First-principles data

Experimentally, Mn3O4 (I41/amd) has a volume of 11.25 Å³/atom (295 K, diffraction). With PBEsol, we obtain for cubic spinel manganese(II,III) oxide a volume of 10.5 Å³/atom.
With PBE, we obtain for Al3As2Sb (Imm2, orthorhombic) a volume of 25.6 Å³/atom.
Calculations on Ni3RuSi8 (Cmmm, orthorhombic) with PBEsol yield a volume of 13.5 Å³/atom.
Calculations on Na3SbSeS3 (R3m, rhombohedral) with MACE-MPA-0 (machine-learned potential) yield a volume of 25.1 Å³/atom.